According to LDA, AsGa₃InSb₃ (No. 156) has a formation energy from the elements of -0.11 eV/atom.
At the PBE level, ordered Ta₀.₅Nb₀.₅C (No. 174) (at 10 GPa) shows a unit-cell edge length a of 5.221 Å, a lattice constant c of 5.995 Å, a theoretical density of 10.49 g/cm^3, an avg. NN distance rNN of 2.149 Å, a min. C–1NN distance of 2.134 Å and a distance from C to its farthest first-shell neighbor of 2.188 Å.
According to PBE, ClLiNiO₆ (No. 149) has a cell volume per atom of 10.0 A^3/atom.
At the PET-OMat-S (machine-learned potential) level, AgCu₂Ti (No. 225) shows a G_VRH of 38.91 GPa, a Young's modulus E in the Hill approximation of 106.1 GPa, a C11 of 144.9 GPa, a C12 of 120.9 GPa, a C44 of 80.66 GPa and a νH of 0.363.
At the rSCAN level, magnesite (CMgO₃) (No. 167) shows a cell volume per atom of 9.2 A^3/atom. As measured, CMgO3 (R-3c) has a volume of 9.30 Å³/atom (diffraction).
According to PBE, C₆Mo₃Ta₂W (No. 8) has a formation energy from the elements of -0.14 eV/atom.
According to revPBE, NV (No. 225) (at 10 GPa) has a cell volume per atom of 8.7 A^3/atom. Experiment gives NV (Fm-3m) at ambient pressure a volume of 8.82 Å³/atom (293 K, diffraction).
At the PBEsol level, defect chalcopyrite CdIn₂Te₄ (No. 82) shows an effective mass of electrons of 0.08 m0. When it is measured, the electron mass is 0.15 m_e (approximate, thermoelectric power).